First-principles data

formula	space group	system	functional	remark	result	experiment
CdAgCu	I4mm	-	SOGGA11	-	volume 17.6 Å³ per atom	-
CdHg3Se3Te	Cm	-	Stillinger-Weber (force field)	-	bulk modulus 49 GPa	-
PbZnSnTe3	Imm2	on the lattice of PbCdSnTe3	GGA-PBEsol	-	lowest optical phonon at the zone centre (negative if imaginary) -87.40 cm⁻¹	-
Ta2W3IrAl2	P4mm	-	HSE06	-	density of states within about 0.2 eV of the Fermi level 0.425 states/eV per atom	-
Cu2HgSiSTe2Se	Cm	shear strain of +3.6% between the [001] and [010] directions	HSE06	-	calculated smallest direct gap 1.125 eV; energy relative to the unstrained cell 2.745 meV/atom; shear stress 0.985 GPa	-
AlSe	R3m	-	HSE06+D3(BJ)	-	calculated band gap 1.88 eV	-
cubic CdSe	F-43m	-1.5% uniaxial strain parallel to [110]	N12	-	calculated band gap 0.54 eV	unstrained CdSe (zincblende, F-43m): band gap = 1.7 eV (300 K)
AlB2N3	P3m1	at 10 GPa	MN12-SX	-	calculated band gap 4.59 eV	-
KNaTl2I4	P2/m	+1.5% uniaxial strain parallel to [100]	r²SCAN	-	lowest optical phonon at the zone centre (negative if imaginary) 22.18 cm⁻¹; mean electronic relative permittivity 3.858; long-wavelength refractive index (mean over directions) 1.964	-
NbSi5C4Ge2	P3m1	-	SevenNet-0 (machine-learned potential)	-	elastic constant C11 158.3 GPa; elastic constant C12 77.81 GPa; elastic constant C13 125.8 GPa; elastic constant C33 219.1 GPa; elastic constant C44 -59.64 GPa	-
Sr2Pb4Te5S	C2/m	-	HSE06	-	volume 34.2 Å³ per atom	-
Ga7PAs6	R3m	-	r²SCAN	-	lowest optical phonon at the zone centre (negative if imaginary) 37.37 cm⁻¹; mean lattice thermal conductivity at 300 K 33.07 W/(m K); lattice thermal conductivity across the c axis at 300 K 35.51 W/(m K); lattice thermal conductivity along the c axis at 300 K 28.21 W/(m K); mean lattice thermal conductivity at 300 K with a single isotope of each element 33.81 W/(m K)	-
In4Sn	C2/m	-1.5% biaxial strain in the (001) plane	GGA-PBEsol	-	volume 25.2 Å³ per atom	-
CoPdSn4	P4/mmm	-	GGA-PBEsol	-	bulk modulus 99 GPa	-
GePtO4	I41md	-	r²SCAN	-	calculated band gap 1.36 eV	-
In5P2Bi3	I-4m2	-	r²SCAN	-	volume 32.9 Å³ per atom	-
NbZrN	P4/nmm	-	HSE12+SOC	-	volume 14.6 Å³ per atom	-
La2Co2O3S2	I4/mmm	-	WC	not the ground state; doubtful: it includes the strain energy of another functional's geometry	energy of formation -2.03 eV per atom	-
NbIr	P4/mmm	-1% uniaxial strain parallel to [100]	OFR2	-	density of states within about 0.2 eV of the Fermi level 0.809 states/eV per atom; mean Fermi velocity 6.240 10⁵ m/s; energy relative to the unstrained cell 2.040 meV/atom; uniaxial stress, positive in tension -3.871 GPa	-
Rh2FeSb	I4/mmm	-	LDA	-	density of states within about 0.2 eV of the Fermi level 1.004 states/eV per atom; mean Fermi velocity 2.554 10⁵ m/s; spin polarisation near the Fermi level -61.65 %; largest spin moment on one atom 2.695 μB	-
Mg2CdZnSe2S2	Amm2	-	r²SCAN+D3(BJ)-ATM	doubtful: it includes the strain energy of another functional's geometry	energy of formation -1.20 eV per atom	-
BaSi2	P4332	+1.5% uniaxial strain parallel to [001]	r²SCAN	without LO-TO splitting	top optical phonon 348 cm⁻¹	BaSi2 (orthorhombic, Pnma): highest zone-centre phonon = 486 cm⁻¹ (film, Raman microscopy)
trigonal AgC2N3	-	+2% uniaxial strain parallel to [1-100]	r²SCAN	-	density 3.342 g/cm³; mean distance to the nearest neighbour 1.334 Å; shortest distance from N to its first shell of neighbours 1.167 Å; longest distance from N to its first shell of neighbours 1.283 Å; mean transverse strain -0.642 %	-
Ta2Ti2VN5	P-6m2	-	GGA-PBEsol	-	volume 9.8 Å³ per atom	-
Sc2InGaN4	P2/m	(001) biaxial strain, ε = +2.4%	r²SCAN	-	energy relative to the unstrained cell 18.00 meV/atom; mean in-plane stress, positive in tension 10.49 GPa	-
skutterudite IrSb3	-	(111) biaxial strain, ε = -0.8%	HSE06	-	calculated band gap 0.73 eV	-
CsZnP	P63/mmc	-	SCAN	-	volume 28.1 Å³ per atom	-
Sr2Ir2GaGe	P4mm	-	HSE06	-	density of states within about 0.2 eV of the Fermi level 0.416 states/eV per atom	-
CsKHgF6	P3m1	-	r²SCAN+rVV10	doubtful: the average over energy may be far from the value at the Fermi level itself, and can even change the other way	density of states within about 0.2 eV of the Fermi level 1.010 states/eV per atom	-
NbVFe	Imma	-	GGA-PBEsol	-	density of states within about 0.2 eV of the Fermi level 1.299 states/eV per atom; shear modulus (Hill average) 71.79 GPa; Young's modulus (Hill average) 195.3 GPa; Poisson's ratio (Hill average) 0.360; longitudinal speed of sound in a polycrystal 6.336 km/s; transverse speed of sound in a polycrystal 2.959 km/s	-
NaNiO2	P21/c	shear strain of +4.5% between the [100] and [010] directions	vdW-DF-C09	-	density of states within about 0.2 eV of the Fermi level 0.221 states/eV per atom; spin polarisation near the Fermi level 92.25 %; largest spin moment on one atom 0.712 μB	unstrained NaNiO2 (monoclinic Jahn-Teller distorted layered structure, C2/m): ordered moment = 1 μB (powder, for Ni, neutron diffraction)
CrN	P-62m	-	r²SCAN-L	-	calculated band gap 0.00 eV	-